## Hf3NiSi4 [Pm]
GGA-PBEsol results
E_f: -0.64 eV atom⁻¹

## WNbSi4, (001) slab, thickness ≈ 12 Å, Al substituted for the outermost Si
GGA-PBEsol results
vacuum work function: 3.30 eV

## Mo5As4 [I4/m], neutral vacancy on the Mo sublattice (V_Mo) (12-fold site), in the molybdenum-rich limit, using a cell of 27 atoms
GGA-PBEsol results
defect formation enthalpy ΔH_f: 2.37 eV

## SnGe7 [Pmm2], Sb-for-Sn substitution (Sb_Sn), site fraction 1/4
GGA-PBE results
remark: doubtful
mean density of states in a window of roughly ±0.4 eV centred on E_F: 0.128 states/eV per atom

## cadmium thiogallate (CdGa2S4) [C2]
r²SCAN results
volume: 22.8 A^3/atom
measured: CdGa2S4 (I-4): volume 22.37 Å³/atom (diffraction)

## B20 PtAl [P2_13], (0 0 1) facet, 4.9 Å thick film
GGA-PBE results
vacuum work function: 4.79 eV

## HfIr3 [Pm-3m], Zr-for-Hf substitution (Zr_Hf), site fraction 1/8
GGA-PBEsol results
mean density of states in a window of roughly ±0.4 eV centred on E_F: 0.728 states/eV per atom

## FePtSi2 [P2_1], (0 0 1) facet, 4.7 Å thick film
revPBE results
remark: doubtful
CBM depth below vacuum: 4.84 eV